Calculated properties

K3Cr2P3S12 in P21/c; DFT (r2SCAN); lattice parameter a: 9.882 Å; length of lattice vector b: 12.399 Å; lattice parameter c: 19.453 Å; β: 113.80 degrees
cubic gadolinium gallium garnet in Ia3̄d, #230; vdW-DF3-opt2; lattice parameter a: 12.421 Å [measured: a = 12.376 Å (garnet, high-purity stoichiometric)]
orthorhombic indium(III) telluride in Imm2, #44; revTPSS; lattice parameter a: 4.386 Å; length of lattice vector b: 13.220 Å; lattice parameter c: 6.274 Å
NaMnF3 in Pnma; HSE06+D3; lattice parameter a: 5.729 Å; length of lattice vector b: 7.940 Å; lattice parameter c: 5.482 Å [measured: a = 5.747, b = 8.004, c = 5.548 Å (diffraction, on the paper's own axes)]
dwornikite (NiSO₄·H₂O); HSE06+D3 (remark: D3 may have made this false); lattice parameter a: 6.717 Å; length of lattice vector b: 7.648 Å; lattice parameter c: 7.387 Å; β: 116.91 degrees [measured: a = 6.829, b = 7.605, c = 7.463 Å (monoclinic kieserite type (alpha), single crystal, 293 K, C2/c setting, single-crystal XRD, on the paper's own axes)]
Rb3Sb2Br9 in P-3m1; vdW-DF-cx; lattice parameter a: 7.778 Å; lattice parameter c: 9.626 Å [measured: a = 7.939, c = 9.718 Å (diffraction)]
LBO (lithium triborate); r²SCAN0; lattice parameter a: 8.334 Å; length of lattice vector b: 7.305 Å; lattice parameter c: 5.160 Å [measured: a = 8.478, b = 7.398, c = 5.22 Å (98 K, diffraction, on the paper's own axes)]
orthorhombic zinc silicon nitride in Pna2₁, #33; DFT-LDA; lattice parameter a: 5.195 Å; length of lattice vector b: 6.171 Å; lattice parameter c: 4.983 Å [measured: a = 5.246, b = 6.28, c = 5.022 Å (powder XRD, on the paper's own axes)]